| formula | space group | system | functional | remark | result | measured |
|---|---|---|---|---|---|---|
| rhombohedral MoCu$_{2}$Br$_{6}$ | R$\bar{3}$, rhombohedral | - | optB86b-vdW | - | net spin moment 0.22 Bohr magnetons per atom | - |
| tetragonal ZrY$_{2}$MgN$_{4}$ | I$\bar{4}$2m, tetragonal | in the MgIn$_{2}$ZrN$_{4}$ lattice | HSE | - | calculated VBM–CBM gap 2.87 eV | - |
| alpha-stannous sulfide | Pnma, orthorhombic | under biaxial strain of -3% in the (001) plane | SCAN+rVV10 | - | mean in-plane normal stress in the tension-positive convention -1.543 GPa | - |
| orthorhombic HgCdMg$_{2}$S$_{2}$Se$_{2}$ | Pmm2, orthorhombic | under biaxial strain of +1.5% in the (010) plane | r²SCAN | - | total (electronic + ionic) dielectric constant 10.3 | - |
| orthorhombic ordered Si$_{0.5}$Ge$_{0.5}$ | Imm2, orthorhombic | - | PET-OMat-S (machine-learned potential) | - | mean atomic volume 23.2 Å3/atom | - |
| monoclinic ruthenium monosilicide | C2/m, monoclinic | - | vdW-DF-cx | - | mean atomic volume 14.9 Å3/atom | - |
| CaIn4Bi2 | C2/m | - | HSEsol+SOC | - | calculated VBM–CBM gap 0.00 eV | - |
| trigonal AlGa$_{2}$N$_{3}$ | P3m1, trigonal | 20 GPa | rSCAN | - | calculated smallest valence-to-conduction band gap at the same k-point 3.578 eV | AlGa2N3 (alloy, P63mc): band gap = 4.09 eV (film, photoluminescence peak) |
| trigonal LiRbGeF$_{6}$ | P312, trigonal | - | PET-MAD-S 1.6 (machine-learned potential) | - | compression modulus 31 GPa | - |
| Cu2CaSiS4 | I-42m | - | r²SCAN | - | E$_{form}$ -1.01 eV per atom | - |
| tetragonal ordered Ga$_{0.2}$Al$_{0.8}$P | I$\bar{4}$m2, tetragonal | - | MACE-MPA-0 (machine-learned potential) | - | modulus of rigidity (Hill average) 43.68 GPa; Hill Young's modulus E$_{H}$ 113.2 GPa; elastic constant C$_{11}$ 162.1 GPa; elastic constant C$_{12}$ 40.41 GPa; elastic constant C$_{13}$ 74.75 GPa; elastic constant C$_{33}$ 128.7 GPa | - |
| MoNi3 | P63/mmc | - | GGA-PBEsol | - | compression modulus 255 GPa | - |
| Ga2S2Se | Cc | -2% biaxial strain in the (001) plane | Hartree-Fock | - | mean atomic volume 24.8 Å3/atom | - |
| rhombohedral magnesium zirconium trioxide | R32, rhombohedral | - | r²SCAN | - | mean atomic volume 12.4 Å3/atom | - |
| orthorhombic barium silicide | - | under biaxial strain of +0.8% in the (010) plane | GGA-PBEsol | without LO-TO splitting | top zone-centre optical mode 485 cm⁻¹ | BaSi2 (orthorhombic, Pnma): highest zone-centre phonon = 486 cm⁻¹ (film, Raman microscopy) |
| B19′ TiNi | - | - | r²SCAN | without LO-TO splitting | top zone-centre optical mode 257 cm⁻¹ | - |
| tetragonal SnBaLiNaO$_{4}$ | I$\bar{4}$, tetragonal | - | RPA@r2SCAN | - | mixing enthalpy with respect to I$\bar{4}$2m Li$_{2}$BaSnO$_{4}$ and I$\bar{4}$2m Na$_{2}$BaSnO$_{4}$ -16.61 meV atom⁻¹ | - |
| rhombohedral Al$_{7}$As$_{2}$Sb$_{5}$ | R3m, rhombohedral | - | PET-OMAD-S (machine-learned potential) | - | minimum optical phonon frequency ω$_{min}$ at the Γ point (imaginary modes negative) 30.97 cm⁻¹ | - |
| orthorhombic HfSn$_{2}$SiO$_{8}$ | Cmmm, orthorhombic | - | PET-MAD-S 1.6+D3(BJ) (machine-learned potential) | - | mean atomic volume 10.9 Å3/atom | - |
| monoclinic Ga$_{3}$In$_{3}$SSe$_{5}$ | Cm, monoclinic | under biaxial strain of +0.5% in the (001) plane | rVV10 | - | E$_{strained}$ − E$_{unstrained}$ 0.240 meV atom⁻¹; mean in-plane normal stress in the tension-positive convention 0.274 GPa | - |
| orthorhombic SnZr$_{3}$ | Pmmn, orthorhombic | - | r²SCAN | - | electron-phonon resistivity at 300 K 95.9 μΩ·cm | - |
| M'-yttrium orthotantalate | - | +2% biaxial (100) strain at constant perpendicular cell length | GGA-PBEsol | without LO-TO splitting | top zone-centre optical mode 785 cm⁻¹ | unstrained YTaO4 (M' (modified monoclinic), P2/c): highest zone-centre phonon = 818 cm⁻¹ (powder, Raman-active modes only, Raman spectroscopy) |
| α-quartz silicon(IV) oxide | P3$_{2}$21, trigonal | - | PET-OMAD-S (machine-learned potential) | - | mean phonon thermal conductivity κ$_{ph}$ at a temperature of 300 K 5.402 W m⁻¹ K⁻¹; κ$_{L}$ (⊥ c, 300 K) 4.137 W m⁻¹ K⁻¹; c-axis κ$_{lat}$ at 300 K 7.934 W m⁻¹ K⁻¹; Tr(κ$_{L}$)/3 at 300 K with zero isotopic mass variance 5.413 W m⁻¹ K⁻¹ | thermal conductivity = 7.69 W/(m K) (quartz, average over directions), thermal conductivity = 7.44 W/(m K) (quartz, single crystal, in the basal plane, 255.4 K), thermal conductivity = 10.4 W/(m K) (low quartz, single crystal, along c, 298 K) |
| hexagonal Al$_{3}$N$_{2}$As | P6$_{3}$mc, hexagonal | in the Ga$_{3}$N$_{2}$As lattice | r²SCAN | - | mean nearest-neighbour distance 2.012 Å; mean radius of the first coordination shell around the aluminum site 2.017 Å | - |
| Ni3Au2Bi | P-6m2 | - | optB88-vdW | - | minimum optical phonon frequency ω$_{min}$ at the Γ point (imaginary modes negative) 14.79 cm⁻¹ | - |
| tetragonal ZnCd$_{2}$MgSe$_{4}$ | P$\bar{4}$2m, tetragonal | - | HSE | - | calculated VBM–CBM gap 2.11 eV | - |
| tetragonal Ir$_{2}$HfSi$_{2}$ | I4/mmm, tetragonal | in the HfNi$_{2}$Si$_{2}$ lattice | PET-OMat-S (machine-learned potential) | - | minimum optical phonon frequency ω$_{min}$ at the Γ point (imaginary modes negative) 73.36 cm⁻¹ | - |
| rhombohedral CdB$_{2}$SiO$_{6}$ | R$\bar{3}$, rhombohedral | - | RPA@r2SCAN | - | E$_{form}$ -2.48 eV per atom | - |
| Zr6NiGa2 | P-62m | at 6 GPa | GGA-PBEsol | - | mean atomic volume 18.4 Å3/atom | - |
| orthorhombic AlSc$_{6}$N$_{7}$ | Immm, orthorhombic | +1.6% biaxial (001) strain at constant perpendicular cell length | r²SCAN | without LO-TO splitting | top zone-centre optical mode 693 cm⁻¹ | - |
| fluorite-type PtAl2 | Fm-3m | +1.2% uniaxial strain along [111] | r²SCAN | - | mean atomic volume 17.2 Å3/atom | unstrained PtAl2 (Fm-3m): volume = 17.20 Å³/atom (diffraction) |
| trigonal silicon monophosphide | P$\bar{3}$m1, trigonal | under biaxial strain of +1% in the (0001) plane | r2SCAN+D3(BJ) | - | E$_{strained}$ − E$_{unstrained}$ 2.608 meV atom⁻¹; mean in-plane normal stress in the tension-positive convention 2.052 GPa | - |